PBEsol+DMFT predicts that orthorhombic CuCrO₄ (Cmcm) (+0.8% uniaxial strain along [100]) has a largest screened d-shell local moment in the paramagnetic phase of 0.882 μB and a maximum equal-time d-shell moment of 1.672 μB.
DFT-LDA predicts that hexagonal UPtGa (P-62m) has a calculated bandgap energy of 0.0 eV. In experiments on it, the band gap is 0 eV (ZrNiAl type, a metal, no gap).
r2SCAN meta-GGA predicts that VTaS4 (P2/c) has a formation enthalpy of -1.0 eV/atom.
DFT-LDA gives monoclinic ordered Ga₀.₈Al₀.₂Sb (Cm) (-0.8% biaxial strain in the (11-20) plane) a mean atomic volume of 28 Å³ per atom.
HSE06 hybrid DFT gives NbAs (I41md) (-1.5% uniaxial strain along [110]) a calculated bandgap energy of 0.0 eV. In the lab, unstrained NbAs (I41md) shows a band gap of 0 eV (a metal, no gap).
PET-MAD-S 1.6 (machine-learned potential) gives Hf2WC2N (Imm2) a min. optical phonon freq. at Γ (imag. as negative) of 100.6 1/cm.
MS-B86bl gives VBSe (R-3m) (on the lattice of NbBSe) an electronic DOS in a window of about ±0.2 eV centered on the Fermi energy of 0.314 states/eV per atom.
SCAN+rVV10 predicts that PtCo4Pd (P3m1) has an electronic DOS in a window of about ±0.2 eV centered on the Fermi energy of 0.730 states/eV per atom, a spin polarization ratio near the Fermi energy of -60.48 % and a maximum site-projected spin moment of 2.000 μB.
r2SCAN+rVV10 gives monoclinic LaNiAl (C2/m) (remark: doubtful: it includes the strain energy of another functional's geometry) a formation enthalpy of -0.5 eV/atom.
PET-MAD-S 1.6 (machine-learned potential) predicts that CSe2 (P63/mmc) (at 4 GPa) (remark: doubtful: it includes the strain energy of another functional's geometry) has a relative enthalpy ΔH vs. the P42/mnm polymorph of 885.8 meV/atom.
DFT-LDA predicts that orthorhombic TiIr₂ (Cmmm) has an electronic DOS in a window of about ±0.2 eV centered on the Fermi energy of 0.614 states/eV per atom.
r2SCAN meta-GGA predicts that trigonal Ga₅AlAs₄Sb₂ (P3m1) (-2.4% biaxial strain in the (0001) plane) has a strain energy of 14.72 meV/atom and an average in-plane normal stress (+ tensile, − compressive) of -4.084 GPa.